Calculated properties

We ran PBEsol on K3B2Ta3O12 (space group P-62m) and found that its formation energy is -2.71 eV/atom. When As substituting for Si (site 2 of 5) in trigonal SnSi₅ (space group P3m1) (site fraction 1/20) is calculated with r²SCAN+rVV10, the substitution energy is 0.39 eV. When an isolated sheet of trigonal Sb₂S₃ (antimony trisulfide) (space group P-3m1) (2-layer stack) is calculated with LDA, the cleavage energy is 0.28 J/m2. When Ni substituting for Cu in chalcopyrite copper indium sulfide (space group I-42d) (site fraction 1/8) is calculated with PBE, the lattice constant a is 5.568 Å, the lattice constant c is 11.19 Å, the mean distance from the doped site to its 4 nearest neighbours is 2.256 Å and the change in volume per atom is -0.386 %. We ran SevenNet-0 (machine-learned potential) on orthorhombic Pt₃NiS₄ (space group Pmmm) and found that its bulk modulus is 116 GPa. When the (010) surface of GaAl2PAs2 (space group Imm2) (6.0 Å film) is calculated with PBE, the calculated band gap is 0.49 eV. When Al substituting for Si (6-fold site) in orthorhombic ordered Ge₁.₅Si₁.₅N₄ (space group Imm2) (site fraction 1/6) is calculated with LDA (remark: doubtful: it includes the strain energy of another functional's geometry), the substitution energy is 1.24 eV. We ran WC on Ga2LuScO6 (space group Cm) and found that its calculated band gap is 2.41 eV. When a (11-20)-oriented trigonal ordered Ga₀.₅Al₀.₅N surface (space group P3m1) (7.9 Å thin film) is calculated with PBE (remark: doubtful: it includes the strain energy of another functional's geometry), the surface energy is 2.01 J/m2. When an isolated sheet of trigonal TiPBr (space group P3m1) (1 monolayer) is calculated with r²SCAN+D3(BJ), the mean distance to the nearest neighbour is 2.495 Å, the height between the outermost atoms is 3.007 Å and the lattice constant a is 3.546 Å. In experiments on RuP4 (P-1), the band gap is 0.64 eV (h, triclinic, powder, 400 to 550 K, thermal gap, twice the resistivity activation energy, resistivity vs temperature). We ran PBE0@PBE on beta-RuP4 (space group P-1) and found that its calculated smallest direct gap is 2.764 eV. We ran PBE on Pb substituting for Al (4-fold site) in hexagonal ScAl₃C₃ (space group P6₃/mmc) (site fraction 1/24) and found that its substitution energy is 4.20 eV. When a (1 1 0)-oriented fluorite-type cobalt disilicide surface (3.8 Å thin film) is calculated with PBE (remark: doubtful: it includes the strain energy of another functional's geometry), the surface energy is 1.61 J/m2. We ran PBEsol on a (1 1 0)-oriented tetragonal CoPtNi surface (space group I4mm) (3.7 Å thin film) and found that its work function is 5.30 eV. When cubic NbNiSi (space group F-43m) is calculated with PET-OMat-S (machine-learned potential), the volume is 15.2 Å³/atom. When a (1 0 0)-oriented orthorhombic Ag₃Sb surface (space group Pmmn) (12.0 Å thin film) is calculated with PBE+D3(BJ), the work function is 4.42 eV. We ran vdW-DF-cx on tetragonal Fe₂Pt₃Ni₃ (space group P4mm) (remark: doubtful: it includes the strain energy of another functional's geometry) and found that its formation energy is -0.11 eV/atom. As measured, MgO (Fm-3m) has an electron affinity of 1 eV. We ran LAK on a (1 1 0)-oriented rock-salt magnesium oxide surface (10.4 Å thin film) and found that its electron affinity is 2.40 eV. Measurements on SnO2 (rutile, P42/mnm) find an ionisation energy of 8.5 eV. We ran r2SCAN on a (1 1 0)-oriented tetragonal rutile tin dioxide surface (10.1 Å thin film) and found that its ionization potential is 7.57 eV. Experimentally, undoped GaN (wurtzite, P63mc) has a band gap of 3.4 eV (optical). We ran HSE06@PBE on a neutral Ga vacancy in wurtzite GaN (space group P63mc) (36-atom cell) and found that its calculated widest gap near the Fermi level is 1.400 eV, its calculated gap between filled and empty levels is 0.478 eV, its net spin moment of the cell is 2.995 μB and its largest spin moment on one atom is 0.233 μB. We ran PBE on a neutral O-site vacancy (site 6 of 8) in monoclinic Be₂Al₃GaO₈ (space group Pm) (42-atom host supercell) and found that its mean outward shift of the defect site's first shell of neighbours is -0.079 Å and its largest shift of a host atom is 0.095 Å. We ran PBE0@PBE on an isolated sheet of SnGe₂Si₃P₆ and found that its electron affinity is 3.42 eV. When a neutral W-site vacancy in a sheet of WSe₂ (tungsten diselenide) (36-site supercell, μ_Se at the Se-rich limit) is calculated with PBE, the formation energy is 3.58 eV. When a (1 1 0)-oriented tetragonal ordered Hf₀.₅Ti₀.₅N surface (space group P4/mmm) (8.8 Å thin film) is calculated with PBE, the work function is 2.24 eV. When Ga substituting for Si in monoclinic YScSi₂O₇ (space group C2) (site fraction 1/6) is calculated with PBEsol, the net spin moment of the cell is 0.997 μB and the largest spin moment on one atom is 0.300 μB. When a neutral Na vacancy (next to 3 Cl and 3 I) in Na3Li3Cl4I2 (space group P2/m) (24-atom cell, from the pure elements) is calculated with PBEsol, the formation energy is 2.80 eV. When a neutral O-site vacancy (next to 1 Cu and 3 In) in rhombohedral CuInAlO₄ (space group R3m) (28-atom host supercell) is calculated with PBEsol, the mean outward shift of the defect site's first shell of neighbours is -0.234 Å and the largest shift of a host atom is 0.627 Å. We ran PBE on a neutral O interstitial in rhombohedral BiFeO3 (space group R3c) (30-atom cell, from the pure elements) and found that its formation energy is 1.35 eV. We ran GW (G0W0 from PBE) on tetragonal ordered Na₀.₅Li₀.₅Cl (space group P4/mmm) and found that its calculated band gap is 8.07 eV. When monoclinic W₃MoSTe₇ (space group Pm) is calculated with PBEsol, the density of states within about 0.4 eV of the Fermi level is 0.299 states/eV per atom. When Zn substituting for Cu in Cu2AlGaO4 (space group P-3m1) (1 in 8) is calculated with SevenNet-0 (machine-learned potential), the substitution energy is -0.21 eV. We ran LDA on a (0 0 1)-oriented ε-dititanium nitride surface (space group P4₂/mnm) (7.5 Å thin film) (remark: doubtful: it includes the strain energy of another functional's geometry) and found that its surface energy is 3.19 J/m2.